Simulation summary

Cu2SnO4 (space group Fd-3m) by MACE-MPA-0 (machine-learned potential) (remark: doubtful: the cell is unstable against strain in DFT) => stiffness matrix element C11 138.5 GPa, stiffness matrix element C12 160.1 GPa, stiffness matrix element C44 58.76 GPa
tetragonal ordered Mg0.5Zn0.5Cl2 (space group P-4m2), +2% uniaxial strain along [110], other dimensions held by rev-vdW-DF2 => strain energy per atom 0.444 meV atom⁻¹, uniaxial stress (+ tensile, − compressive) 0.610 GPa
InGaS2 (space group R3m), -1% biaxial strain in the (0001) plane by LDA => hole effective mass m_h* harmonically averaged over directions 0.280 m_0, strain energy per atom 1.657 meV atom⁻¹, mean in-plane stress (negative in compression) -1.202 GPa
monoclinic Cu2InAlO4 (space group C2/m) by PBEsol => incompressibility 154 GPa
tetragonal WP (space group I4_1md), +2% uniaxial strain along [100] by PBEsol => calculated E_g 0.00 eV; vs observed: unstrained WP (Pnma): band gap = 0 eV (a metal, no gap)
orthorhombic Sc2AlN3 (space group Immm), +1.5% biaxial strain in the (001) plane by r2SCANh => calculated E_g 1.60 eV
hexagonal B4N3P (space group P-6m2) by PBEsol+D3(BJ) => hole effective mass m_h* harmonically averaged over directions 0.094 m_0
CsPbBr3 (space group Amm2) by PBE => electron band mass 0.23 m_0
rhombohedral AuIn (space group R-3m) by PBEsol => V/N 21.5 Å³ per atom
trigonal GaY2N3 (space group P3m1) by PBEsol (remark: without LO-TO splitting) => top zone-centre optical mode 651 cm⁻¹
rhombohedral SrSc2NbO6 (space group R32) by PBE => E_form -2.89 eV/atom
Hf2Ti5IrSi8 (space group Pm), +2.4% biaxial strain in the (010) plane by PET-OMat-S (machine-learned potential) => V/N 15.7 Å³ per atom
tetragonal NbRuCoAl (space group P4mm), -1% uniaxial strain along [001] by SevenNet-0 (machine-learned potential) (remark: doubtful: it relaxed to a cell whose proportions differ from the given one's by over 8%) => V/N 13.9 Å³ per atom
tetragonal TaZrCu (space group I4mm) by PW91 (remark: doubtful) => mean Fermi velocity ⟨v_F⟩ 3.046 10⁵ m/s
trigonal Cd3HgS2Se2 (space group P3m1) by MACE-MPA-0 (machine-learned potential) => E_form -0.53 eV/atom
monoclinic RbK5Cl6 (space group C2/m), +1.5% biaxial strain in the (100) plane by PET-MAD-S 1.6 (machine-learned potential) => strain energy per atom 1.207 meV atom⁻¹, mean in-plane stress (negative in compression) 0.408 GPa
tetragonal SrTiO3 (space group P4mm), -0.8% biaxial strain in the (001) plane by PBEsol (remark: doubtful) => hole effective mass m_h* harmonically averaged over directions 1.141 m_0
tetragonal MoVN2 (space group P4/mmm), at 15 GPa by PET-OMAD-S (machine-learned potential) => V/N 8.8 Å³ per atom
cubic VMn2Sn (space group Fm-3m) by PBEsol (remark: doubtful) => total magnetic moment per atom 0.24 Bohr magnetons per atom
tetragonal SnSi2CGe2 (space group I-4m2) by PET-OMat-S (machine-learned potential) => E_form 0.39 eV/atom
trigonal ZrSSe (space group P3m1) by PBE+D3(BJ) => V/N 23.1 Å³ per atom
AsSbSTe2, sheet by HSE06@PBE (remark: doubtful: the k-points may have missed a band edge, or a crossing of bands) => calculated lowest direct bandgap 1.607 eV
orthorhombic Sr4Sc2Co2O9 (space group Fmmm) by PBE+U => E_form -2.91 eV/atom
tetragonal WReO6 (space group P4/mmm) by PET-OMat-S (machine-learned potential) => incompressibility 226 GPa
tetragonal BaCo2Bi2O (space group P4/mmm), -0.75% biaxial strain in the (001) plane by PBE => ε_⊥ (normal to the (001) plane) 1.022 %
CoSb2 (space group Pa-3) by PET-OMat-S (machine-learned potential) => V/N 20.3 Å³ per atom
hexagonal WMoSe2Te2 (space group P-6m2), -0.5% biaxial strain in the (0001) plane by PBE => calculated E_g 0.43 eV
trigonal ordered Sn0.125Si0.875C (space group P3m1), +1.2% biaxial strain in the (0001) plane by r2SCAN => hole effective mass m_h* harmonically averaged over directions 0.617 m_0, strain energy per atom 5.409 meV atom⁻¹, mean in-plane stress (negative in compression) 6.398 GPa
rhombohedral RuNi2AgAl4 (space group R-3m) by PET-OMat-S (machine-learned potential) => incompressibility 148 GPa
rhombohedral CsAuF2 (space group R-3m) by revPBE (remark: doubtful) => hole effective mass m_h* harmonically averaged over directions 2.375 m_0
B2 CoFe by r2SCAN => total magnetic moment per atom 2.38 Bohr magnetons per atom; vs observed: saturation moment per atom = 2.42 μB (ordered alloy)
CsCl-type HfCo by PBEsol (remark: not the ground state) => N(E) within ~0.2 eV of E_F 1.073 states/eV per atom, mean Fermi velocity ⟨v_F⟩ 3.897 10⁵ m/s, spin polarization around the Fermi energy -13.53 %, stiffness matrix element C11 220.1 GPa, stiffness matrix element C44 53.28 GPa